First-principles data

Formula & Space group & Functional & Result & experiment \\
\hline
ordered CdSe$_{0.5}$Te$_{0.5}$ & P3m1 & DFT-LDA & ρ$_{calc}$ 5.935 g cm⁻³; average nearest-neighbor distance 2.654 Å; a-axis length 4.398 Å; lattice parameter c 7.206 Å; shortest Cd nearest-neighbor distance 2.609 Å & - \\
CdBe$_{3}$SSe$_{3}$ & R3m & DFT (PBEsol) & ρ$_{calc}$ 4.517 g cm⁻³; average nearest-neighbor distance 2.237 Å; a-axis length 7.498 Å; lattice parameter c 9.251 Å; mean Be-site bond distance (CN = 4) 2.240 Å & - \\
gallium antimonide & - & DFT (PBE) & ρ$_{calc}$ 5.286 g cm⁻³; average nearest-neighbor distance 2.693 Å; a-axis length 6.220 Å; mean Ga-site bond distance (CN = 4) 2.693 Å & density = 5.614 g/cm³ (zincblende), a = 6.095 Å (zincblende, 77 K) \\
LiLaW$_{2}$S$_{8}$ & I-4 & DFT (PBEsol) & ρ$_{calc}$ 4.620 g cm⁻³; average nearest-neighbor distance 2.317 Å; a-axis length 6.136 Å; lattice parameter c 14.70 Å; mean first-shell distance at the S site 2.199 Å & - \\
In$_{2}$GaAlN$_{4}$ & Aem2 & r2SCAN meta-GGA & ρ$_{calc}$ 6.077 g cm⁻³; average nearest-neighbor distance 1.964 Å; a-axis length 6.718 Å; b 6.677 Å; lattice parameter c 9.317 Å & - \\
Li$_{2}$Mg$_{2}$CS & P4mm & DFT (PBEsol) & ρ$_{calc}$ 1.878 g cm⁻³; average nearest-neighbor distance 2.193 Å; a-axis length 3.991 Å; lattice parameter c 5.918 Å; mean first-shell distance at the Li site 2.848 Å & - \\
beta-sodium bisulfate & - & r2SCAN meta-GGA & ρ$_{calc}$ 2.458 g cm⁻³; average nearest-neighbor distance 1.449 Å; a-axis length 5.086 Å; b 7.510 Å; lattice parameter c 9.210 Å; β (conventional cell) 112.7 ° & a = 5.147 Å (diffraction, on the paper's own axes); NaHSO4 (P-1): density = 2.4 g/cm³ \\
LuScAl$_{2}$O$_{6}$ & P4/mmm & DFT (PBEsol) & ρ$_{calc}$ 6.396 g cm⁻³; average nearest-neighbor distance 1.963 Å; a-axis length 3.635 Å; lattice parameter c 7.269 Å; mean Sc-site bond distance (CN = 12) 2.561 Å & - \\
GaAl$_{2}$Sb$_{3}$ & Imm2 & DFT (PBEsol) & ρ$_{calc}$ 4.652 g cm⁻³; average nearest-neighbor distance 2.656 Å; a-axis length 4.352 Å; b 13.05 Å; lattice parameter c 6.147 Å; mean Sb-site bond distance (CN = 4) 2.664 Å & - \\
WC-type molybdenum mononitride & - & DFT (PBE) & ρ$_{calc}$ 8.970 g cm⁻³; average nearest-neighbor distance 2.186 Å; a-axis length 2.872 Å; lattice parameter c 2.850 Å; mean Mo-site bond distance (CN = 6) 2.186 Å & a = 2.86, c = 2.804 Å (WC type); MoN (hexagonal): density = 9.18 g/cm³ (theoretical (full) density) \\
zinc telluride & - & DFT (PBEsol) & ρ$_{calc}$ 5.726 g cm⁻³; average nearest-neighbor distance 2.629 Å; a-axis length 6.072 Å; mean Te-site bond distance (CN = 4) 2.629 Å & density = 5.636 g/cm³ (zincblende), a = 6.104 Å (zincblende, 298 K) \\
SnSi & Pmma & DFT (PBE) & ρ$_{calc}$ 4.425 g cm⁻³; average nearest-neighbor distance 2.576 Å; a-axis length 4.284 Å; b 4.209 Å; lattice parameter c 12.22 Å; mean Sn-site bond distance (CN = 4) 2.747 Å & - \\
rock salt tin telluride & Fm-3m & rVV10 & ρ$_{calc}$ 6.055 g cm⁻³ & density = 6.45 g/cm³ (298 K) \\
SnWTe$_{4}$ & P2/m & rev-vdW-DF2 & ρ$_{calc}$ 7.712 g cm⁻³; average nearest-neighbor distance 2.774 Å; a-axis length 6.210 Å; b 3.715 Å; lattice parameter c 7.620 Å; β (conventional cell) 95.29 ° & - \\
La2YAlO6 & R-3 & DFT (PBEsol) & ρ$_{calc}$ 6.322 g cm⁻³; average nearest-neighbor distance 2.045 Å; a-axis length 5.738 Å; lattice parameter c 13.54 Å; mean Y-site bond distance (CN = 6) 2.207 Å & - \\
2H-zinc sulfide & - & r2SCAN meta-GGA & ρ$_{calc}$ 4.134 g cm⁻³; average nearest-neighbor distance 2.333 Å; a-axis length 3.806 Å; lattice parameter c 6.239 Å; mean Zn-site bond distance (CN = 4) 2.334 Å & density = 4.09 g/cm³ (wurtzite 2H, X-ray density), a = 3.823 Å (298 K, powder X-ray diffraction) \\